MnO2H (C2/m, #12) by r2SCAN -> V/N 9 Å³/atom; vs expt.: MnO2H (Pnma): volume = 8.72 Å³/atom (diffraction)